Simulation summary

Cs2PdI6 in I4/mmm ((001) in-plane biaxial strain of +0.5%) was studied in MACE-MPA-0 (machine-learned potential), where its atomic volume equals 45 Å³ per atom. Ni5Ga3 in Cmmm (under uniaxial strain of +1% in the [100] direction) was studied in WC, where its atomic volume equals 12 Å³ per atom. In experiments on unstrained Ni5Ga3 (Cmmm), the volume is 11.92 Å³/atom (diffraction). Within LDA, Sb in Pm-3m (at a pressure of 3 GPa) is found to have an atomic volume of 27 Å³ per atom. Experiment gives Sb (Pm-3m) at ambient pressure a volume of 31.55 Å³/atom (diffraction). Within PET-MAD-S 1.6 (machine-learned potential), Ti5Nb in Pmmm ((010) in-plane biaxial strain of -2.4%) (remark: doubtful: it relaxed to a cell whose proportions differ from the given one's by over 8%) is found to have an atomic volume of 18 Å³ per atom. MgZn3O4 in P3m1 (-1.2% biaxial strain in the (11-20) plane) was studied in PET-OMat-S (machine-learned potential), where its atomic volume equals 12 Å³ per atom. Hf2ZrCrN4 in Pmm2 was studied in PBE, where its atomic volume equals 11 Å³ per atom. Within PW91, AuCu2Sn in P-6m2 is found to have an atomic volume of 18 Å³ per atom. CsKPtF6 in F-43m was studied in PBEsol, where its atomic volume equals 18 Å³ per atom. CdZnSeTe in R3m (under uniaxial strain of +1.5% in the [1-100] direction) was studied in LDA, where its atomic volume equals 28 Å³ per atom. Within r²SCAN+rVV10, CdI2-type HfSe2 is found to have an atomic volume of 25 Å³ per atom. Within PBEsol, W3MoSi8 in C2/m is found to have an atomic volume of 13 Å³ per atom. B1 YN was studied in LDA, where its atomic volume equals 14 Å³ per atom. Measurements on YN (Fm-3m) find a volume of 14.50 Å³/atom (diffraction). TaHfN in P4/nmm was studied in PET-OMAD-S (machine-learned potential), where its atomic volume equals 14 Å³ per atom. SrTiO3 in P6_3/mmc ((0001) in-plane biaxial strain of +1.2%) was studied in rigid-ion Morse (force field), where its atomic volume equals 13 Å³ per atom. In experiments on unstrained SrTiO3 (Pm-3m), the volume is 11.91 Å³/atom (diffraction). Within SevenNet-0+D3(BJ) (machine-learned potential), InScO3 in C2/m is found to have an atomic volume of 13 Å³ per atom. InTl4AlSb6 in Cm was studied in PBE, where its atomic volume equals 37 Å³ per atom.